MgNi2VW2O12 [P2/c]
functional: r²SCAN
formation energy: -2.13 eV per atom

Ti15Ga5Sn4 [Cmcm]
functional: r²SCAN
formation energy: -0.44 eV per atom

Lu2(CN2)3 (lutetium carbodiimide) [C2/m]
functional: r²SCAN
formation energy: -0.85 eV per atom

NdAlF6 [R-3]
functional: r²SCAN
formation energy: -4.09 eV per atom

AlNbO3 [Cm]
functional: r²SCAN
formation energy: -2.92 eV per atom

Ta6C5Te [P-3m1]
functional: r²SCAN
formation energy: -0.56 eV per atom

K3Rh9In3Sn8 [Pmm2]
functional: r2SCAN+rVV10
formation energy: -0.36 eV per atom

Ta6Nb2PS [P4mm]
functional: r²SCAN
formation energy: -0.41 eV per atom

KBiO3 (potassium bismuthate) [R-3]
functional: r²SCAN
formation energy: -1.29 eV per atom

CrZr31O15N33 [P1]
functional: r²SCAN
formation energy: -2.30 eV per atom

Ti5C4As [P63/mmc]
functional: r²SCAN
formation energy: -0.99 eV per atom

BaCu4Si [P-6m2]
functional: r²SCAN
formation energy: -0.04 eV per atom

CsCa2Cu9As5 [P-6m2]
functional: GGA-PBEsol
formation energy: -0.36 eV per atom

Lu5TaN6 [C2/m]
functional: r²SCAN
formation energy: -1.93 eV per atom

Al9O [P3m1]
functional: r2SCAN+rVV10
formation energy: -0.46 eV per atom

Ba3AgIO7 [Cmcm]
functional: r²SCAN
formation energy: -1.86 eV per atom

NaYMgGe2Se6 [P312]
functional: r2SCAN+rVV10
formation energy: -1.10 eV per atom

ZnCl2 (zinc dichloride) [P42/mnm]
functional: r2SCAN+rVV10
formation energy: -1.36 eV per atom
observed: ZnCl2 (Pna21): formation enthalpy = -415.1 kJ/mol (at 298 K)

ScInSe3 [R3c]
functional: r²SCAN
formation energy: -1.27 eV per atom

SrBeF4 (strontium fluoroberyllate) [P21/c]
functional: r²SCAN
formation energy: -3.93 eV per atom

ScSbO4 [P21/c]
functional: r2SCAN+rVV10
formation energy: -2.62 eV per atom

Ti2HgH [P4/nmm]
functional: r²SCAN
formation energy: -0.21 eV per atom

AuScO2 [R-3m]
functional: HSE
formation energy: -2.32 eV per atom

Hf3TiGe7TcF32 [P1]
functional: r2SCAN+rVV10
formation energy: -2.94 eV per atom